Calculated properties

formula & space group & system & functional & result & experimental value \\
\hline
Ge$_{3}$Pb$_{5}$Si$_{2}$ & Cm & - & GGA-PBE & calculated band gap 0.0 eV & - \\
CuAl2-type chromium diantimonide & - & ferromagnetic (001) sheets with alternating magnetization & WC & magnetic moment 0.0 μB per atom & CrSb2 (I4/mcm): saturation moment per atom 0.4 μB (saturation moment) \\
GaHfN2F & P-6m2 & - & GW (G₀W₀@PBE) & calculated smallest direct gap 2.443 eV & - \\
cubic perovskite lead titanate & - & - & r²SCAN & hole mass (harmonic mean over directions) 0.449 m_e & - \\